Calculated properties

Task: estimate the PET-MAD-S 1.6 (machine-learned potential) result for Ca3SiO (space group Imma) (-2% (001) biaxial strain).
Answer: volume 20.1 Å³ per atom
Measurements on unstrained Ca3SiO (Pnma) find a volume of 20.98 Å³/atom (diffraction).

Q: What does rVV10 give for TiZrSe2Te2 (space group P3m1) (+1% [11-20] uniaxial strain)?
A: The volume is 27.3 Å³ per atom.

Q: What does SevenNet-0 (machine-learned potential) give for Al2Zn2Y (space group I4/mmm)?
A: The volume is 18.6 Å³ per atom.

Task: estimate the r2SCAN+rVV10 result for NaHO (space group Cmc2_1).
Answer: volume 9.7 Å³ per atom
As measured, NaHO (P21/m) has a volume of 10.98 Å³/atom (diffraction).

Q: What does r²SCAN give for CuNb2C MAX phase?
A: The volume is 14.0 Å³ per atom.

Task: estimate the SevenNet-0+D3(BJ) (machine-learned potential) result for 2H-gallium(II) sulfide.
Answer: volume 21.2 Å³ per atom
In experiments on it, the volume is 21.57 Å³/atom (diffraction).

Q: What does rVV10 give for gallium(III) selenide (space group C2/m)?
A: The volume is 25.9 Å³ per atom.
In experiments on Ga2Se3 (Cc), the volume is 24.56 Å³/atom (diffraction).

Q: What does CHGNet 0.3.0 (machine-learned potential) give for orthorhombic barium disilicide (space group Pnma) (-2% [010] uniaxial strain)?
A: The volume is 29.5 Å³ per atom.
When unstrained BaSi2 (Pnma) is measured, the volume is 29.03 Å³/atom (diffraction).

Task: estimate the HSE result for SrPb2Te3 (space group P-3m1).
Answer: volume 35.8 Å³ per atom

Task: estimate the r²SCAN result for La2RhNi2 (space group Immm).
Answer: volume 19.5 Å³ per atom

Task: estimate the PBEsol+U result for wurtzite zinc oxide (-3% (10-10) biaxial strain).
Answer: volume 10.3 Å³ per atom
Measurements on unstrained ZnO (P63mc) find a volume of 11.90 Å³/atom (298 K, diffraction).

Task: estimate the SCAN result for zinc-blende MgSe (space group F-43m) (-0.75% biaxial strain in the (110) plane).
Answer: volume 25.9 Å³ per atom